r2SCAN gives SrMg₅Ge₃ (space group No. 194) a mass per unit volume of 3.07 g/cm3, a formation energy ΔEcp relative to the most competing phases of 269 meV per atom, a cohesive energy (E_coh) of 2.62 eV/atom and a density of states at the Fermi level of 0.36 per eV per atom.
r2SCAN+U gives Sr₂NiIrO₆ (space group No. 12) a maximum magnetic moment on an individual atom of 1.68 Bohr magnetons and an energy advantage of parallel spin alignment over the best alternative arrangement of -10 meV per magnetic atom.
r2SCAN+U gives Fe6AlTi4O16(AsO4) (space group C2) a maximum magnetic moment on an individual atom of 3.89 Bohr magnetons, a saturation magnetization of 0.00 T and an energy advantage of parallel spin alignment over the best alternative arrangement of -47 meV per magnetic atom.
r2SCAN predicts that Ni₉Ge (space group No. 65) (remark: the magnetic order is undecided) has a maximum magnetic moment on an individual atom of 0.85 Bohr magnetons, a saturation magnetization of 0.57 T, an abs((N_↑ − N_↓)/(N_↑ + N_↓)) at EF of 66 % and an energy advantage of parallel spin alignment over the best alternative arrangement of 4 meV per magnetic atom.
r2SCAN predicts that Ca2Ag2SiO5 (space group P-1) (no spin) has a computed minimum direct band gap of 0.67 eV.
r2SCAN predicts that Sc₄ZrN₂ (space group No. 160) has a ΔHf of -1.20 eV/atom.
r2SCAN predicts that Co₄PdZn₅ (space group No. 4) has a mass per unit volume of 8.81 g/cm3, a formation energy ΔEcp relative to the most competing phases of 69 meV per atom, a cohesive energy (E_coh) of 3.14 eV/atom and a density of states at the Fermi level of 0.52 per eV per atom.
r2SCAN+rVV10 gives MgIn₂Sb₂ (space group No. 166) a volume per atom of 29.7 A^3/atom.
r2SCAN predicts that Ga₂IrO₆ (space group No. 18) has a bulk elastic modulus of 200 GPa.
r2SCAN gives Ta₂VN₅ (space group No. 61) a ΔHf of -1.09 eV/atom.
HSE06 predicts that Co₂MnO₅(OH) (space group No. 8) has a computed VBM–CBM gap of 1.59 eV.
r2SCAN predicts that AlB2-type chromium diboride has a volume per atom of 7.8 A^3/atom. Experimentally, it has a volume of 7.82 Å³/atom (diffraction).